With DFT-HSE06, we obtain for the potassium barium arsenide KBaAs (space group F4̄3m) a computed VBM–CBM gap of 1.58 eV.

Calculations on Ag2 As1 Li1 S3 Te1 (space group Pmn2₁) with DFT-r2SCAN yield a bulk modulus of 35 GPa.

With r²SCAN+rVV10, we obtain for the Ir-Pt compound IrPt₂ (space group P4/nmm) a volume of 14.8 Å³ per atom.

Calculations on Al4 Mn1 P4 Se1 (space group R3m) with DFT-HSE06 yield a D_calc of 2.84 g/cm³ and a formation energy with respect to competing phases of 33 meV atom⁻¹.

Calculations on Cs2K2PdPtC4 (space group P41212) with DFT-r2SCAN yield a shear elastic modulus of 14 GPa and an elastic modulus of 38 GPa.

With r²SCAN+U, we obtain for the (0001) surface of Sc3MoO6 (space group R-3) (remark: may be polar) a surface energy σ of 1.64 J/m².

Calculations on neodymium diselenide (space group P2₁/c) with r²SCAN+rVV10 yield a static dielectric constant of 32.1.

Calculations on K2Ti4O9 (space group C2/c) with r²SCAN+U yield a computed minimum direct energy gap of 3.72 eV. As measured, K2Ti4O9 (C2/m) has a band gap of 3.54 eV (optical absorption edge).

Calculations on vanadium monoxide (space group Pmmn) (start: r²SCAN) with spin-polarised G₀W₀@r²SCAN yield an energy of the lowest unoccupied d state above the CBM (G0W0 from r2SCAN) of 0.00 eV.

Calculations on Al7O3N5 (space group R3m) with DFT-r2SCAN yield a volume of 9.9 Å³ per atom.

With DFT-HSE06, we obtain for cubic magnesium peroxide a computed minimum direct energy gap of 6.48 eV. Experimentally, MgO2 (Pa-3) has an optical gap of 4.41 eV (nanostructure, UV-Vis absorption).

With PBEsol, with HSE06's band energies, we obtain for the potassium yttrium telluride KYTe₂ (space group R3̄m) (carriers: electrons) a μn from full matrix elements, maximum over axes of 54 cm²/(V s), a basal-plane electron mobility (tetragonal, trigonal or hexagonal crystal) of 54 cm²/(V s), an electron mobility along the c axis of a tetragonal, trigonal or hexagonal crystal of 46 cm²/(V s), a density-of-states-mass-weighted electron mobility of 80 cm²/(V s), an electron transport relaxation time τe of 15 fs and an absolute value of the Seebeck coefficient S at n = 10¹⁸ cm⁻³ (n-type, same model) of 510 μV K⁻¹.

Calculations on the calcium lanthanum silver oxide CaLaAg₂O₄ (space group P4/mmm) with DFT-r2SCAN yield a D_calc of 6.61 g/cm³, a formation energy with respect to competing phases of 206 meV atom⁻¹, a cohesive energy Ec of 4.75 eV atom⁻¹ and a total density of states (TDOS) at EF of 0.11 per eV per atom.

Calculations on the (001) surface of Zr2Mo2C3 (space group C2/m) with DFT-r2SCAN yield an electron work function of 4.00 eV.

Calculations on Bi1 S3 Sb1 Se1 (space group C2/m) with r²SCAN+rVV10 yield a magnetization M of 0.00 μB/atom.

With r²SCAN+rVV10, we obtain for AsPo2 (space group P21/c) a bulk modulus of 21 GPa.

With DFT-HSE06, we obtain for the barium niobium oxide Ba₄Nb₂O₉ (space group P321) a computed minimum direct energy gap of 5.25 eV.

With r²SCAN+rVV10, we obtain for C (space group Fd-3m) a bulk modulus of 454 GPa. As measured, C (Fd-3m) has a bulk modulus of 442 GPa (cubic, 298 K).

With DFT-r2SCAN, we obtain for B6 Ba6 La1 O18 Y1 (space group R3̄) a bulk modulus of 71 GPa.

With DFT-HSE06, we obtain for the gadolinium silver titanium oxide GdAgTi₂O₆ (space group Cmc2₁) a computed minimum direct energy gap of 3.95 eV and a computed E_gap with SO coupling of 3.70 eV.

With Meep, on r²SCAN+rVV10, we obtain for Re2AgB3 (space group P-3m1) a photomask dense-line image contrast of 95.4 % and a two-pitch best-focus delta of the mask of 6.2 nm.

Calculations on the barium gold phosphide Ba₂AuP (space group Cmcm) with derived from AMSET without the carriers' screening of phonons (r²SCAN's bands fitted to HSE06's, with spin-orbit coupling), and from the phonons' Boltzmann equation (r²SCAN+rVV10) yield a p-type zT_max at 600 K with κ_lat extrapolated from 300 K of 1.45.

Calculations on the zinc beryllium oxide Zn₂BeO₃ (space group Cmc2₁) with DFT-r2SCAN yield a bulk modulus of 172 GPa.

With DFT-r2SCAN, we obtain for a (001)-oriented surface of barium tin iridium oxide BaSnIr₂O₆ (space group Cmcm) (remark: may be polar) a surface energy σ of 1.16 J/m².

Calculations on Ag2 Be1 Ge1 Te4 (space group I4̄) (temperature: 900, bands: hse06, carriers: holes, doping: 19) with AMSET without the carriers' screening of phonons (r²SCAN's bands fitted to HSE06's, with spin-orbit coupling) yield an AMSET-predicted Seebeck coefficient α at nh = 10¹⁹ cm⁻³ and T = 900 K of 404 μV K⁻¹.

With DFT-r2SCAN, we obtain for a (101)-oriented surface of indium sulfide In₅S₇ (space group C2/m) an electron work function of 5.08 eV.

Calculations on C₁₂H₁₁BNF₃ (space group P1) with r²SCAN+rVV10 yield a shear elastic modulus of 5 GPa and an elastic modulus of 12 GPa.

With r²SCAN+rVV10, we obtain for Si1 Te3 Tl2 (space group Pnma) a magnetization M of 0.00 μB/atom.

With DFT-r2SCAN, we obtain for the titanium tin oxide Ti₆Sn₇O₂₆ (space group P2₁/c) a D_calc of 5.82 g/cm³, a formation energy with respect to competing phases of 14 meV atom⁻¹ and a cohesive energy Ec of 5.73 eV atom⁻¹.

With DFT-r2SCAN, we obtain for Al3 Mg1 N3 O1 (space group Pmn2₁) a magnetization M of 0.00 μB/atom.

With anisotropic Eliashberg theory in r²SCAN, we obtain for the scandium indium selenide Sc₂InSe₄ (space group Cmcm) a superconducting transition temperature from anisotropic Eliashberg theory in r2SCAN, including any correction for spin-orbit coupling of 0.1 K.

Calculations on the (11-20) surface of KGaAl2SnP4 (space group R3m) with r²SCAN+rVV10 yield a surface energy σ of 1.03 J/m².